First-principles data

Formula	Symmetry	Case	experimental value	Method	Remark	top zone-centre optical mode [1/cm]
CsCl-type PdIn	-	+1.5% uniaxial strain along [111]	-	MACE-MPA-0 (machine-learned potential)	without LO-TO splitting	134
TaTi<sub>3</sub>C<sub>2</sub>	Pm	-	-	DFT (PBEsol)	without LO-TO splitting	696
Cs<sub>2</sub>TiF<sub>4</sub>Cl<sub>2</sub>	C2/m	at 3 GPa	-	DFT-LDA	without LO-TO splitting	604
LuHCl	R-3m	-	-	r2SCAN+D3(BJ)	without LO-TO splitting	1179
RaGa<sub>2</sub>Br<sub>6</sub>	R3	-	-	rVV10	without LO-TO splitting	284
spinel ZnGa<sub>2</sub>O<sub>4</sub>	-	+3% uniaxial strain along [110]	unstrained ZnGa2O4 (Fd-3m): highest zone-centre phonon 714 cm⁻¹ (Raman)	HSE06 hybrid DFT	without LO-TO splitting	705
Rb<sub>3</sub>YCl<sub>6</sub>	R-3	-	-	DFT (PBEsol)	without LO-TO splitting	262
CsRb<sub>2</sub>NbSe<sub>3</sub>Te	Cm	-	-	HSE06 hybrid DFT	without LO-TO splitting	324
Ca<sub>4</sub>N<sub>2</sub>HCl	R-3m	-	-	PET-MAD-S 1.6 (machine-learned potential)	without LO-TO splitting	812
MgZn2WN4	I-42m	-	-	DFT (PBEsol)	without LO-TO splitting	887
LiBiOSe	P4/nmm	-	-	DFT (PBEsol)	without LO-TO splitting	461
Pb<sub>4</sub>GeSe<sub>2</sub>Te<sub>3</sub>	R3m	-	-	GFN1-xTB (tight binding)	without LO-TO splitting	186
Ca3Zn	P-6m2	-	-	MACE-MPA-0 (machine-learned potential)	without LO-TO splitting	151
TaCoGe	P4/nmm	-	-	r2SCAN meta-GGA	without LO-TO splitting	323
ZnTeO<sub>4</sub>	P2/c	+1.2% biaxial strain in the (010) plane	-	HSE06 hybrid DFT	without LO-TO splitting	799
Cr<sub>3</sub>W<sub>5</sub>	Im-3m	-	-	DFT (PBEsol)	without LO-TO splitting	298
ScGaAlN3	I4mm	-	-	DFT (PBEsol)	without LO-TO splitting	711
InAlSb<sub>2</sub>	R3m	+1.6% uniaxial strain along [11-20]	-	HSE06 hybrid DFT	without LO-TO splitting	321
B<sub>2</sub>NP	R3m	-	-	PET-OMat-S (machine-learned potential)	without LO-TO splitting	1062
TiB3N4	Pm	-	-	GFN1-xTB (tight binding)	without LO-TO splitting	1114
BeInAlSe<sub>4</sub>	I-4	-	-	r2SCAN meta-GGA	without LO-TO splitting	473
GeBi<sub>2</sub>Te<sub>4</sub>	R-3m	-	highest zone-centre phonon 152 cm⁻¹ (single crystal, 300 K, Raman scattering)	GFN1-xTB (tight binding)	without LO-TO splitting	180
RhNiCd2	P4/mmm	-	-	MACE-MPA-0 (machine-learned potential)	doubtful: it relaxed to a cell whose proportions differ from the given one's by over 8%; without LO-TO splitting	187
Ga<sub>7</sub>AlSb<sub>8</sub>	R3m	-	-	PET-OMAD-S (machine-learned potential)	without LO-TO splitting	318
MgScSi<sub>2</sub>	P4/mmm	-	-	HSE06 hybrid DFT	without LO-TO splitting	326
Hg2Mg2Se3Te	P-4m2	+1.6% biaxial strain in the (100) plane, other dimensions held	-	HSE06 hybrid DFT	without LO-TO splitting	287
MoPt	Pmma	+3.6% shear strain between [010] and [001]	-	r2SCAN meta-GGA	without LO-TO splitting	225
Ni3SnN	Pm-3m	-3% biaxial strain in the (111) plane	-	DFT (PBEsol)	without LO-TO splitting	528
HgF	I4/mmm	-	-	PET-OMat-S+D3(BJ) (machine-learned potential)	without LO-TO splitting	330
In<sub>7</sub>AlN<sub>8</sub>	P3m1	-	-	r2SCAN meta-GGA	without LO-TO splitting	761
CuLuSe<sub>2</sub>	P3m1	-	-	HSE06 hybrid DFT	without LO-TO splitting	231
HgO<sub>2</sub>	Pa-3	-	-	r2SCAN meta-GGA	without LO-TO splitting	810